Task: estimate the r²SCAN result for NiAl$_5$ (space group P2/m).
Answer: V/N 14.5 Å3/atom

Q: What does r²SCAN+D3(BJ) give for thorium orthogermanate (ThGeO$_4$) (space group I4$_1$/amd)?
A: The V/N is 14.3 Å3/atom.
In the lab, it shows a volume of 14.24 Å³/atom (diffraction).

Task: estimate the PBEsol result for Mg$_2$Cd$_2$ZnHgO$_6$ (space group Cm).
Answer: V/N 14.0 Å3/atom

Q: What does LDA give for ScInN2 (space group P3m1)?
A: The V/N is 14.2 Å3/atom.

Q: What does r²SCAN give for Si$_3$Ge (space group P$\bar{4}$m2)?
A: The V/N is 20.8 Å3/atom.

Q: What does PW91 give for Pt (space group Fm-3m)?
A: The V/N is 15.8 Å3/atom.
In the lab, Pt (Fm-3m) shows a volume of 15.09 Å³/atom (diffraction).

Q: What does r²SCAN give for SrPd$_2$Ge$_2$ (space group Fmmm)?
A: The V/N is 19.9 Å3/atom.

Task: estimate the PBEsol result for Mg5HgSTeSe4 (space group Cm).
Answer: V/N 27.1 Å3/atom

Q: What does rigid-ion Morse (force field) give for Li$_4$Si$_3$GeO$_{10}$ (space group P1)?
A: The V/N is 11.9 Å3/atom.

Task: estimate the r²SCAN result for fluorite-type AuGa$_2$.
Answer: V/N 19.0 Å3/atom
Experimentally, it has a volume of 18.57 Å³/atom (diffraction).

Task: estimate the PBE result for Zr3TaSi2Ge2 (space group Fmmm).
Answer: V/N 18.2 Å3/atom

Task: estimate the PET-OMat-S+D3(BJ) (machine-learned potential) result for In4Al2Se3S3 (space group Cm).
Answer: V/N 23.7 Å3/atom

Q: What does MACE-MPA-0 (machine-learned potential) give for GePb$_2$SiC$_3$Sn (space group Pmm2)?
A: The V/N is 18.6 Å3/atom.

Task: estimate the rev-vdW-DF2 result for SiGeO$_4$ (space group P$\bar{4}$m2).
Answer: V/N 11.2 Å3/atom

Q: What does PET-OMat-S (machine-learned potential) give for FeCo$_8$Se$_8$ (space group Fm$\bar{3}$m)?
A: The V/N is 16.2 Å3/atom.

Task: estimate the PBE result for Rb$_2$Sn$_4$Cl$_5$Br$_5$ (space group Cm).
Answer: V/N 33.5 Å3/atom